Calculated properties

When Sn2C3Si3 [Cm] is calculated with PET-OMat-S (machine-learned potential), the shear modulus (Hill average) is 69.58 GPa, the Young's modulus (Hill average) is 174.1 GPa, the Poisson's ratio (Hill average) is 0.251, the longitudinal speed of sound in a polycrystal is 6.622 km/s, the transverse speed of sound in a polycrystal is 3.817 km/s and the elastic Debye temperature is 505.6 K.
We ran GW (G₀W₀@PBE) on MgS2 [R-3m] and found that its computed band gap is 2.43 eV.
When Ba2CsPCl2 [P-6m2] is calculated with LAK, the formation energy is -1.99 eV per atom.
When SnPb5S4Se2 [P1] is calculated with DFT-PBEsol, the volume is 26.2 Å³ per atom.
When ordered CdS0.25Se0.25Te0.5 [Pm] (+3% biaxial strain parallel to (001), zero out-of-plane strain) is calculated with DFT-PBEsol (remark: without LO-TO splitting), the highest zone-center phonon is 235 cm⁻¹.
When SnPbSSe [Pm] (-2.25% uniaxial strain along [010]) is calculated with B3PW91, the computed band gap is 1.38 eV.
We ran DFT-PBEsol on MgZnO2 [I-42d] (+1% biaxial strain in the (100) plane, other dimensions held) (remark: without LO-TO splitting) and found that its highest zone-center phonon is 527 cm⁻¹.
When VTa3Se8 [P3m1] is calculated with PBE+D3(BJ), the volume is 20.5 Å³ per atom.
We ran DFT-PBEsol on GaTi2SeS2 [C2] (under uniaxial strain of -1.2% in the [010] direction) and found that its volume is 16.1 Å³ per atom.
When ZrSiC2 [P3m1] is calculated with DFT (r2SCAN), the formation energy is -0.17 eV per atom.
We ran DFT-PBEsol on strontium magnesium molybdate [I4/m] (under uniaxial strain of +1.2% in the [100] direction) and found that its computed smallest direct gap is 2.254 eV. Experiment gives unstrained Sr2MgMoO6 (I4/m) a band gap of 2.7 eV (powder, diffuse reflectance).
We ran SevenNet-0 (machine-learned potential) on CdV3N [Pm-3m] and found that its volume is 12.7 Å³ per atom.
When ordered W0.5Mo0.5O3 [Cmm2] (relaxed from Cmm2 form 1) is calculated with DFT-PBEsol, the lattice constant a is 10.72 Å, the lattice constant b is 10.74 Å, the lattice constant c is 3.882 Å, the density is 5.587 g/cm³, the mean distance to the nearest neighbour is 1.782 Å and the shortest distance from W to another atom is 1.796 Å.
We ran DFT-PBEsol on CdAu3 [Fm-3m] and found that its formation energy is -0.10 eV per atom.
When B2 nickel monoaluminide [Pm-3m] is calculated with DFT-PBE, the volume is 12.1 Å³ per atom. As measured, it has a volume of 11.96 Å³/atom (diffraction).
We ran SevenNet-0 (machine-learned potential) on molybdenum mononitride [P63/mmc] (under uniaxial strain of +2.4% in the [0001] direction) and found that its volume is 10.3 Å³ per atom. When unstrained MoN (P63mc) is measured, the volume is 10.01 Å³/atom (diffraction).
When NaPO3 [R-3c] (-3% biaxial strain in the (0001) plane) is calculated with DFT (r2SCAN), the volume is 12.8 Å³ per atom. When unstrained NaPO3 (P21/c) is measured, the volume is 13.12 Å³/atom (diffraction).
We ran DFT-PBEsol on AlCoCu2 [P-3m1] (under uniaxial strain of +1.5% in the [0001] direction) and found that its magnetic moment is 0.00 μB per atom.
We ran optB86b-vdW on ordered Sn0.625Ge0.375O [P4mm] (P4mm ordering, 17% unlike pairs) (remark: doubtful: it includes the strain energy of another functional's geometry) and found that its energy relative to the Cm order is -0.970 meV/atom.
When Pd3CoGe2Si2 [Pm] (at 9 GPa) is calculated with rSCAN, the density of states within about 0.2 eV of the Fermi level is 0.266 states/eV per atom.
We ran BLYP on MoCrN2 [P-3m1] (under uniaxial strain of +1.5% in the [1-100] direction) and found that its density of states within about 0.2 eV of the Fermi level is 0.748 states/eV per atom, its mean Fermi velocity is 3.941 10⁵ m/s, its energy relative to the unstrained cell is 2.998 meV/atom and its uniaxial stress, positive in tension is 6.196 GPa.
When ordered Sc0.5In0.5N [Cm] (under uniaxial strain of -1.2% in the [100] direction) is calculated with DFT-PBEsol, the volume is 11.9 Å³ per atom.
When Mo2WSi6 [C222] (under uniaxial strain of -1% in the [100] direction) is calculated with DFT-PBEsol, the volume is 13.2 Å³ per atom.
When Al6Ni2Ru [P-3m1] is calculated with PET-OMat-S (machine-learned potential), the formation energy is -0.39 eV per atom.
When ordered Sn0.5Ge0.5S0.5Se0.5 [Pm] ((001)-plane biaxial strain: +2%) is calculated with DFT (LDA), the computed band gap is 0.77 eV.
When MgCd4O5 [Cm] (+2% uniaxial strain along [010], other dimensions held) is calculated with HSE03 (remark: doubtful: it includes the strain energy of another functional's geometry), the energy relative to the unstrained cell is 0.492 meV/atom.
When ordered Mg0.8Cd0.2S [I-4m2] is calculated with DFT-PBEsol, the formation energy is -1.25 eV per atom.
When MnBaGe [P4/nmm] (-2.4% biaxial strain parallel to (001), zero out-of-plane strain) is calculated with vdW-DF-cx, the density of states within about 0.2 eV of the Fermi level is 0.554 states/eV per atom and the largest spin moment on one atom is 3.509 μB. When unstrained MnBaGe (P4/nmm) is measured, the ordered moment is 3.7 μB (for Mn, by neutron diffraction).
We ran MACE-MPA-0 (machine-learned potential) on Ga3AlO6 [R3] (-1% biaxial strain in the (0001) plane) and found that its volume is 9.5 Å³ per atom.
We ran hybrid DFT (HSE06) on rock-salt CaS [Fm-3m] (+2.4% biaxial strain in the (111) plane) and found that its computed band gap is 3.39 eV. When unstrained CaS (NaCl type, Fm-3m) is measured, the band gap is 4.43 eV (single crystal, 2 K, indirect, X conduction band to Γ valence band).
When CdPbSeTe [P3m1] is calculated with DFT-PBEsol, the hole mass (harmonic mean over directions) is 0.509 m_e.
When V2TiRuO8 [Cm] is calculated with MACE-MPA-0 (machine-learned potential), the volume is 12.3 Å³ per atom.